According to hybrid DFT (HSE06), GaHf2C (P63/mmc) has a volume of 16.3 Å³/atom. At the DFT (r2SCAN) level, BiTl2YSe2S2 (P2/m) shows a volume of 28.3 Å³/atom. At the vdW-DF-C09 level, cinnabar (HgS) shows a volume of 21.8 Å³/atom. In the lab, it shows a volume of 23.55 Å³/atom (diffraction). According to DFT (PBEsol), SrV2PdO8 (P-3) has a volume of 13.3 Å³/atom. According to DFT (PBEsol), NiTaP (P-6m2) has a volume of 13.1 Å³/atom. According to DFT (PBEsol), Pd3Mg2Sb (P-3m1) ((0001) plane strained biaxially by +2.4%) has a volume of 16.9 Å³/atom. According to DFT (r2SCAN), ZnFe2MnN (P4/mmm) has a volume of 11.4 Å³/atom. According to DFT (PBEsol), MgCs2ICl3 (Immm) has a volume of 35.0 Å³/atom. At the revTPSS level, NaAlS2 (I-4m2) shows a volume of 20.4 Å³/atom. At the PET-OMat-S (machine-learned potential) level, PtLaGe (I41md) shows a volume of 23.4 Å³/atom. At the DFT (LDA) level, RuW2Ta3 (P3m1) shows a volume of 15.8 Å³/atom. According to PET-OMat-S (machine-learned potential), TaFeF6 (Fm-3m) has a volume of 16.9 Å³/atom. According to SOGGA, BiAuCa2 (Fm-3m) has a volume of 26.0 Å³/atom. According to DFT (PBEsol), SnCoMg2 (P63/mmc) (-2% axial strain in the [11-20] direction) has a volume of 17.7 Å³/atom. According to hybrid DFT (HSE06), MnBaP (P4/nmm) (remark: doubtful: it relaxed to a cell whose proportions differ from the given one's by over 8%) has a volume of 29.1 Å³/atom. At the r2SCAN+rVV10 level, Na2K2SSe (P4mm) shows a volume of 28.3 Å³/atom.